Computed values

Task: estimate the r2SCAN+U result for monoclinic CuF2 (P21/c).
Answer: volume 11.4 Å³ per atom
Experimentally, CuF2 (P21/c) has a volume of 11.45 Å³/atom (diffraction).

Task: estimate the r²SCAN result for PtScP (Pnma).
Answer: volume 15.8 Å³ per atom

Q: What does r²SCAN give for GaTlSi$_{2}$O$_{6}$ (I4$_{1}$/a)?
A: The volume is 15.3 Å³ per atom.

Task: estimate the HSE06 result for AgCd2AlTe4 (I-42m).
Answer: formation energy -0.55 eV per atom

Q: What does optB86b-vdW give for ZrTe$_{4}$ (P2$_{1}$/m)?
A: The volume is 32.9 Å³ per atom.

Q: What does r²SCAN give for SnTi$_{2}$O$_{6}$ (P4$_{2}$/mnm)?
A: The net magnetic moment is 0.00 μB per atom.

Q: What does PBEsol give for Li2ZrWO6 (R3)?
A: The density is 5.98 g/cm³ and the energy above competing phases is 44 meV/atom.

Q: What does r²SCAN give for Sn$_{5}$CaSr$_{2}$ (Cmcm)?
A: The net magnetic moment is 0.00 μB per atom.

Q: What does r²SCAN give for CuAl2-type Fe$_{2}$B(103) surface?
A: The work function is 4.41 eV.
As measured, Fe2B (I4/mcm) has a work function of 3.3 eV.

Task: estimate the Boltzmann equation in r2SCAN result for Cd$_{5}$OSe$_{4}$ (I-4m2).
Answer: share of the lattice thermal conductivity that is tunnelling between modes at 300 K by the Boltzmann equation in r2SCAN 4.55 %, ratio of the lattice thermal conductivity in r2SCAN at 300 K in the best direction to that in the worst 1.62, lattice thermal conductivity in r2SCAN at 300 K in the worst direction 1.93 W/(m K), mean width of the phonons, as a share of their frequency, in r2SCAN at 300 K 2.9 % and mean lattice thermal conductivity at 300 K by the Boltzmann equation in r2SCAN 2.72 W/(m K)

Task: estimate the harmonic phonons in HSE06 (with PBEsol+U's Born charges) result for VO$_{2}$ (C2) (element: V).
Answer: lowest optical phonon at Γ (negative if imaginary) by HSE06 155 cm⁻¹, highest phonon at Γ without the LO shift by HSE06 967 cm⁻¹, lowest phonon among the waves that double the cell (negative if imaginary) by HSE06 70 cm⁻¹, most imaginary phonon (negative, or 0 if there is none) by HSE06 0 cm⁻¹, top of the phonon spectrum by HSE06 1059 cm⁻¹ and mean phonon frequency by HSE06 420 cm⁻¹
Experiment gives VO2 (low-temperature phase, P21/c) a highest zone-centre phonon of 710 cm⁻¹ (infrared-active, E perpendicular to a_m, infrared spectroscopy).

Q: What does r2SCAN, from the optical spectrum give for delta1-MoN?
A: The plasma energy of the free electrons is 7.80 eV.

Q: What does r2SCAN+U give for SnNiLiO$_{4}$ (Imma)?
A: The density is 5.36 g/cm³ and the energy above competing phases is 40 meV/atom.

Task: estimate the ensemble Monte Carlo (on r2SCAN's valleys corrected by HSE06) result for stannite-type InZn$_{2}$CuSe$_{4}$.
Answer: mean velocity of electrons over their first 50 nm at 100 kV/cm 4.04 10⁷ cm/s and drift velocity of electrons at 100 kV/cm 0.69 10⁷ cm/s

Q: What does r2SCAN+rVV10 give for SnGeTe$_{3}$ (P-31m)?
A: The density is 6.00 g/cm³, the energy above competing phases is -16 meV/atom, the cohesive energy is 3.17 eV/atom and the states at Fermi level is 0.43 per eV per atom.

Q: What does Boltzmann equation in r2SCAN give for CaFeOSe (Pnma) (remark: without scattering by spins)?
A: The ratio of the best direction's lattice thermal conductivity to the worst's at 300 K by the Boltzmann equation in r2SCAN is 1.41, the lattice thermal conductivity in its worst direction at 300 K by the Boltzmann equation in r2SCAN is 4.00 W/(m K) and the mean lattice thermal conductivity in r2SCAN at 300 K is 4.9 W/(m K).

Q: What does r²SCAN give for ZrSi2-type TiGe$_{2}$ (spin-unpolarized)?
A: The density is 6.65 g/cm³, the cohesive energy is 4.55 eV/atom and the states at Fermi level is 0.261 per eV per atom.
When TiGe2 (TiSi2 type, Fddd) is measured, the density is 6.69 g/cm³ (X-ray).

Task: estimate the strained cells' stresses (r2SCAN) result for ZnV2O6 (Pbcn).
Answer: longitudinal modulus, as AMSET was given it 243 GPa

Task: estimate the derived from AMSET without the carriers' screening of phonons (r2SCAN's bands fitted to HSE06's, with spin-orbit coupling), and from the phonons' Boltzmann equation (r2SCAN+rVV10) result for GaCdCuS$_{3}$ (Cc) (temperature: 300).
Answer: peak figure of merit with holes at 600 K for the lattice scaled from 300 K 0.264

Task: estimate the r²SCAN result for ilmenite NbLiO$_{3}$ (temperature: 300, carriers: holes, doping: 19).
Answer: ratio of the best axis's peak power factor with holes at 300 K by AMSET to the worst axis's at that doping 2.4, peak figure of merit with holes at 300 K for an assumed lattice 0.94, holes' deformation potential 1.7 eV, electronic permittivity, as AMSET was given it 4.2, static permittivity, as AMSET was given it 21.6 and polar phonon's effective energy 72 meV

Q: What does r²SCAN give for ZrSi2-type LuGe$_{2}$?
A: The width of the hyperbolic range of photon energy is 0.00 eV, the chroma C* is 6, the lightness L* is 78, the redness a* is 4, the yellowness b* is 4 and the least plasma energy over polarisations is 3.88 eV.

Task: estimate the r2SCAN, with independent particles result for MnCuSr$_{2}$O$_{3}$S (P4/nmm).
Answer: film's extinction coefficient k at 248 nm 0.91 and film's refractive index n at 248 nm 2.33

Q: What does r2SCAN+U give for NiMg$_{14}$CaO$_{16}$ (Pmmm)?
A: The bulk modulus is 163 GPa.

Q: What does HSE06 give for CaBi2Ta2O9 (I4/mmm)?
A: The volume is 13.3 Å³ per atom.
In experiments on CaBi2Ta2O9 (Cmc21), the volume is 13.21 Å³/atom (diffraction).

Task: estimate the HSE06 with spin-orbit coupling result for Au$_{3}$RbSe$_{2}$ (P-3m1).
Answer: inversion energy by HSE06 (negative if inverted) 2.39 eV, band gap by HSE06 with spin-orbit coupling 1.84 eV and topological band gap by HSE06 0.00 eV

Q: What does HSE06 give for CuBaSiTe$_{3}$ (Pc) (temperature: 300)?
A: The lattice thermal conductivity along c at 300 K by the Boltzmann equation in HSE06 is 0.27 W/(m K).

Task: estimate the r2SCAN, with independent particles result for Rh2Se3 (Pbcn).
Answer: film's extinction coefficient k at 365 nm 3.02 and film's refractive index n at 365 nm 2.89

Q: What does r²SCAN give for Y$_{2}$GeSe (R-3m)?
A: The density is 5.45 g/cm³, the energy above competing phases is 17 meV/atom, the cohesive energy is 5.29 eV/atom and the states at Fermi level is 0.13 per eV per atom.

Task: estimate the r2SCAN, from the Fermi surface result for BiSb$_{4}$Te$_{7}$ (P-3m1).
Answer: mean plasma frequency 3.22 eV

Q: What does r2SCAN with the gap of HSE06, with independent particles give for AlGeSe (R-3m) (gap: HSE06)?
A: The thickness for an optical density of 3 at 193 nm is 41 nm, the film's refractive index n at 193 nm is 1.77 and the film's extinction coefficient k at 193 nm is 2.61.

Q: What does r2SCAN+U give for FeCaTeO$_{6}$ (P312)?
A: The shear modulus is 51 GPa and the Young's modulus is 132 GPa.

Q: What does r²SCAN give for V3Te4 (C2/m) (remark: the magnetic order is undecided)?
A: The net magnetic moment is 1.00 μB per atom.